With PBEsol, we obtain for LaAuOS (space group Cmme) (remark: without LO-TO splitting) a top optical phonon of 444 cm⁻¹.
Calculations on LaCo2SnSi (space group I4mm) (on the lattice of LaCo2SiGe) with PET-OMat-S (machine-learned potential) (remark: without LO-TO splitting) yield a top optical phonon of 415 cm⁻¹.
With PET-OMat-S (machine-learned potential), we obtain for delafossite CuAlO2 (space group R-3m) (+0.5% biaxial strain in the (10-10) plane) (remark: without LO-TO splitting) a top optical phonon of 718 cm⁻¹. Experiment gives unstrained CuAlO2 (delafossite 3R, R-3m) a highest zone-centre phonon of 773 cm⁻¹ (powder, 300 K, Raman spectroscopy).
Calculations on MgS (space group P3m1) with r2SCAN (remark: without LO-TO splitting) yield a top optical phonon of 416 cm⁻¹. Experiment gives MgS (Fm-3m) a highest zone-centre phonon of 240 cm⁻¹ (infrared spectroscopy).
Calculations on ordered PbS0.8Te0.2 (space group R-3m) with PBEsol (remark: without LO-TO splitting) yield a top optical phonon of 226 cm⁻¹.
Calculations on BeZn2Te3 (space group P3m1) (at 0.5 GPa) with HSEsol (remark: without LO-TO splitting) yield a top optical phonon of 485 cm⁻¹.
With rVV10, we obtain for galena (PbS) (space group Fm-3m) (remark: without LO-TO splitting) a top optical phonon of 61 cm⁻¹. As measured, PbS (Fm-3m) has a highest zone-centre phonon of 65.04 cm⁻¹ (300 K, zone-centre TO phonon).
With PET-OMAD-S (machine-learned potential), we obtain for HfZrB4 (space group P6/mmm) (remark: without LO-TO splitting) a top optical phonon of 750 cm⁻¹.